First-principles data

SnSb3 (R-3m) was studied in r²SCAN+rVV10, where its atomic volume equals 30 Å^3/atom. Within DFT-r2SCAN, Nb6V2W (P-1) is found to have an atomic volume of 17 Å^3/atom. Y2NiZn5 (Cmcm) was studied in DFT-r2SCAN, where its atomic volume equals 18 Å^3/atom. Within DFT-r2SCAN, Ni3Cu3Zn2 (Pmmm) is found to have an atomic volume of 11 Å^3/atom. Sc4AuC3 (P6_3/mmc) was studied in DFT-r2SCAN, where its atomic volume equals 15 Å^3/atom. Within DFT-r2SCAN, MgZr3C2 (P6_3/mmc) is found to have an atomic volume of 17 Å^3/atom. Within r²SCAN+rVV10, CsNpTe2 (P63/mmc) is found to have an atomic volume of 41 Å^3/atom. Within DFT-r2SCAN, Pt4CuGa (C2/m) is found to have an atomic volume of 14 Å^3/atom. Sr2Ir2InSn3 (Cm) was studied in DFT-r2SCAN, where its atomic volume equals 24 Å^3/atom. CsCuTeBr6 (C2) was studied in r²SCAN+rVV10, where its atomic volume equals 36 Å^3/atom. C6H8Be2F6N4 (C2/c) was studied in r²SCAN+rVV10, where its atomic volume equals 9 Å^3/atom. Measurements on it find a volume of 9.22 Å³/atom (223 K, diffraction). Within r²SCAN+rVV10, Fr4CdAs2 (R-3m) is found to have an atomic volume of 49 Å^3/atom. Within DFT-r2SCAN, Ta3WRu2 (Imma) is found to have an atomic volume of 16 Å^3/atom. Sr3YTi2O9 (P-3m1) was studied in DFT-r2SCAN, where its atomic volume equals 13 Å^3/atom. Sr6Rh2Ag (P-31m) was studied in DFT-r2SCAN, where its atomic volume equals 39 Å^3/atom. K2HgUCl6 (R3) was studied in r²SCAN+U, where its atomic volume equals 38 Å^3/atom. Rh5Ga2P (Pbam) was studied in DFT-r2SCAN, where its atomic volume equals 14 Å^3/atom. ordered Y2Sn0.25Ge0.75Te (R-3m) was studied in r²SCAN+rVV10, where its atomic volume equals 28 Å^3/atom. Y4SiAs2Se (I-4m2) was studied in DFT-r2SCAN, where its atomic volume equals 25 Å^3/atom. Within DFT-r2SCAN, CaRu2GeSi (I4mm) is found to have an atomic volume of 17 Å^3/atom. Within DFT-r2SCAN, Ni13Pt2 (P-1) is found to have an atomic volume of 12 Å^3/atom. Within r²SCAN+rVV10, La4SbTe3 (I4/mmm) is found to have an atomic volume of 34 Å^3/atom. Mg8In3 (P-1) was studied in DFT-r2SCAN, where its atomic volume equals 23 Å^3/atom. Within DFT-r2SCAN, Ca6AgIn2 (P-3m1) is found to have an atomic volume of 31 Å^3/atom. Within DFT-r2SCAN, CaPd2InGa (P4/nmm) is found to have an atomic volume of 20 Å^3/atom. Within DFT-r2SCAN, Ba2InO4 (I4/mmm) is found to have an atomic volume of 17 Å^3/atom. Within DFT-r2SCAN, Eu3MgTa2O9 (P-3m1) is found to have an atomic volume of 13 Å^3/atom. K2TeI4Cl2 (C2/m) was studied in r²SCAN+rVV10, where its atomic volume equals 37 Å^3/atom. Within DFT-r2SCAN, La2Pd2Ge3 (Cmcm) is found to have an atomic volume of 21 Å^3/atom. Within DFT-r2SCAN, AgSb2O6 (C2/m) is found to have an atomic volume of 13 Å^3/atom. Within r²SCAN+U, RbK2UBr6 (R3) is found to have an atomic volume of 42 Å^3/atom. Within DFT-r2SCAN, Mg8NiZn2 (C2/m) is found to have an atomic volume of 19 Å^3/atom.